Computed values

Formula, Symmetry, Case, experiment, Theory, Remark, Result
Ti3Sn, Cmcm, +1% uniaxial strain along [010], -, DFT-r2SCAN, -, distance from titanium to the furthest atom in its first coordination sphere 3.089 Å; mean transverse normal strain -0.298 %
Cu3Au-type PdCu₃, -, -, -, WC, doubtful: it includes the strain energy of another functional's geometry, heat of formation -0.10 eV per atom
In2GaP3, P3m1, "+1.5% uniaxial strain along [0001], other dimensions held", -, DFT-PBEsol, -, ⟨dNN⟩ 2.460 Å; min. P–1NN distance 2.372 Å; distance from phosphorus to the furthest atom in its first coordination sphere 2.571 Å
rhombohedral LaLuAl₂O₆, R32, uniaxially strained by +1% along [0001], -, MACE-MPA-0+D3(BJ) (machine-learned potential), -, mean atomic volume 10.5 A^3/atom
rhombohedral ZnSe, R3m, -, ZnSe (F-43m): volume = 22.76 Å³/atom (diffraction), CHGNet 0.3.0 (machine-learned potential), -, mean atomic volume 23.7 A^3/atom
monoclinic Mn₃NiCu₂Al₆, P2/m, under an applied pressure of 4.5 GPa, -, DFT-PBE, -, electronic DOS in a window of about ±0.4 eV centered on the Fermi energy 0.457 states/eV per atom; near-EF spin polarization -20.44 %; maximum local spin moment 2.062 μB
monoclinic GeSi₅N₈, Pm, +2% axial strain along [100] at fixed cross-section, -, GFN1-xTB (tight binding), -, effective mass of electrons 0.95 m_e
trigonal WMoNi₃Al₇, P312, -, -, MACE-MPA-0 (machine-learned potential), without LO-TO splitting, maximum zone-center phonon frequency (no LO-TO splitting) 321 cm^-1
tetragonal SrZrCu₄Si₄, P4mm, in the unit cell of SrZrPd₄Si₄, -, DFT-r2SCAN, -, calculated Eg 0.00 eV
hexagonal Zr₃Mo₂Si₃, P6₃/mcm, -, -, RPBE, -, electronic DOS in a window of about ±0.4 eV centered on the Fermi energy 0.583 states/eV per atom
zinc-blende AlP, F4̄3m, -, band gap = 2.45 eV (300 K), DFT-r2SCAN, -, calculated Eg 1.93 eV
cubic TaMo₃C₄, Pm3̄m, -, -, AM05, -, calculated Eg 0.00 eV